Comparing methods with experiment: volume

CsTmP4O12·6H2O (C2/c)
- calculated, r2SCAN: 10.99 Å³/atom
- lab: 11.15 Å³/atom (diffraction)

NaLuP2S6 (P-1)
- calculated, r2SCAN: 22.26 Å³/atom
- lab: 21.83 Å³/atom (298 K, diffraction)

K4BeP2 (R-3m)
- calculated, PBEsol: 31.34 Å³/atom
- calculated, LDA: 29.5 Å³/atom
- calculated, PET-OMat-S (machine-learned potential): 32.71 Å³/atom
- calculated, HSE06: 32.25 Å³/atom
- calculated, r2SCAN: 32.17 Å³/atom
- calculated, LAK: 31.78 Å³/atom
- calculated, HSEsol: 31.3 Å³/atom
- calculated, PBE: 32.7 Å³/atom
- lab: 32.36 Å³/atom (diffraction)

TlAsSe2 (P21/c)
- calculated, r2SCAN: 29.04 Å³/atom
- calculated, r2SCANh: 29.1 Å³/atom
- calculated, LDA: 25.01 Å³/atom
- calculated, revTPSS: 27.22 Å³/atom
- calculated, r2SCAN0: 29.18 Å³/atom
- calculated, OFR2: 27.04 Å³/atom
- calculated, PBE+D3: 26.82 Å³/atom
- calculated, PBEsol: 26.31 Å³/atom
- lab: 27.29 Å³/atom (293 K, diffraction)

Ce2Ir5B2 (R-3m)
- calculated, PBE: 15.39 Å³/atom
- calculated, r2SCAN: 15.21 Å³/atom
- lab: 15.16 Å³/atom (diffraction)

C4H4Br2N2 (P-1)
- calculated, r2SCAN+D4: 13.46 Å³/atom
- calculated, r2SCAN+rVV10: 13.09 Å³/atom
- lab: 13.69 Å³/atom (174 K, diffraction)

Ni3Sn2S2 (R-3m)
- calculated, RPBE: 17.58 Å³/atom
- calculated, PBE: 16.85 Å³/atom
- calculated, SevenNet-0 (machine-learned potential): 16.68 Å³/atom
- calculated, AM05: 15.75 Å³/atom
- lab: 16.25 Å³/atom (diffraction)
- lab: 16.19 Å³/atom (diffraction)

Ag3Hf2F14 (C2/m)
- calculated, r2SCAN: 15.02 Å³/atom
- calculated, PBE: 15.85 Å³/atom
- lab: 14.76 Å³/atom (diffraction)

UCoAs2 (P4/nmm)
- calculated, MACE-MPA-0 (machine-learned potential): 17.85 Å³/atom
- calculated, r2SCAN: 18.12 Å³/atom
- calculated, CHGNet 0.3.0 (machine-learned potential): 17.64 Å³/atom
- calculated, PBEsol: 16.86 Å³/atom
- calculated, PBE: 17.7 Å³/atom
- lab: 17.95 Å³/atom (diffraction)

C9H11ClFNPd (P-1)
- calculated, r2SCAN+rVV10: 9.75 Å³/atom
- lab: 10.17 Å³/atom (110 K, diffraction)

K2B6H6 (Fm-3m)
- calculated, PBE: 12.67 Å³/atom
- calculated, PET-OMat-S (machine-learned potential): 12.76 Å³/atom
- calculated, SCAN: 11.92 Å³/atom
- calculated, PBEsol: 11.72 Å³/atom
- calculated, r2SCAN: 12.1 Å³/atom
- lab: 12.33 Å³/atom (diffraction)

PbGeO3 (P2/c)
- calculated, r2SCAN: 16.28 Å³/atom
- lab: 15.95 Å³/atom (diffraction)

C6H6N4O3Pb (P-1)
- calculated, r2SCAN+rVV10: 10.23 Å³/atom
- lab: 10.57 Å³/atom (150 K, diffraction)

Mg(SCN)2·4H2O (P21/c)
- calculated, rVV10: 12.19 Å³/atom
- calculated, HSE06+D3: 12.36 Å³/atom
- calculated, r2SCAN+D3(BJ): 12.01 Å³/atom
- calculated, SevenNet-l3i5+D3(BJ) (machine-learned potential): 12 Å³/atom
- calculated, r2SCAN+rVV10: 11.94 Å³/atom
- lab: 12.83 Å³/atom (diffraction)

LuFeO3 (Pnma)
- calculated, r2SCAN+rVV10: 11.89 Å³/atom
- lab: 10.94 Å³/atom (diffraction)

Ba3Gd2P4S16 (Pbcn)
- calculated, PBE0: 25.86 Å³/atom
- calculated, PBE+D3: 24.37 Å³/atom
- calculated, rVV10: 25.35 Å³/atom
- calculated, r2SCAN: 25.56 Å³/atom
- calculated, PBEsol: 24.28 Å³/atom
- calculated, LDA: 23.23 Å³/atom
- calculated, HSE06: 25.91 Å³/atom
- calculated, BEEF-vdW: 26.51 Å³/atom
- lab: 24.87 Å³/atom (293 K, diffraction)